Computed values

When RbW₂MoO₈ [P3̄m1] is calculated with HSE06, the largest sphere-integrated Mo moment magnitude is 1.66 Bohr magnetons. When vanadyl molybdate [Cm] is calculated with HSE06, the largest sphere-integrated V moment magnitude is 0.67 Bohr magnetons. When VMoO5 (P4/n) is measured, the ordered moment is 0.41 μB (for V, 2 K, neutron powder diffraction). We ran HSE06 on Fr₂KNiF₆ [I4/mmm] and found that its largest sphere-integrated Ni moment magnitude is 0.85 Bohr magnetons. When Cr3TeO8 [P63mc] is calculated with HSE06, the largest sphere-integrated Cr moment magnitude is 2.25 Bohr magnetons and the largest sphere-integrated O moment magnitude is 0.31 Bohr magnetons.